Pt4Ag3 (space group R3) by PET-OMAD-S (machine-learned potential) (remark: without LO-TO splitting) => highest phonon wavenumber at q = 0 (without LO–TO splitting) 191 cm⁻¹
Sn4S3Te (space group Amm2), +1.6% biaxial strain in the (100) plane by DFT-PBEsol => atomic volume 26.2 Å³ per atom
Na4Cd4P2BiSb (space group Pm), +3.38% shear strain between [100] and [010] by DFT (LDA) => calculated band gap E_g 0.00 eV
A15 Nb3Au by rMS-RPBEl => near-Fermi-level density of states (DOS, window half-width ≈ 0.2 eV) 1.463 states/eV per atom
Lu3FeO6 (space group Cmc2_1) by TASK => largest local spin magnetic moment μ_spin 4.065 μB
HfSnTe4 (space group C2/m) by rev-vdW-DF2 => atomic volume 32.2 Å³ per atom
YTaN2O (space group P3_221) by DFT-HSE06 => calculated lowest direct bandgap 2.982 eV [measured: YTaN2O (alloy, Pnma): band gap 2.1 eV (diffuse reflectance)]
Ga2In2P3As (space group I-4m2) by GFN1-xTB (tight binding) => atomic volume 24.3 Å³ per atom